- La$_{3}$Ge$_{5}$ in P$\bar{6}$2c: r2SCAN volume 24.9 Å³ per atom
- VMoO$_{5}$ in Cm: r2SCAN+U+rVV10 volume 12.9 Å³ per atom; vs experimental value: VMoO5 (P4/n): volume 13.30 Å³/atom (diffraction)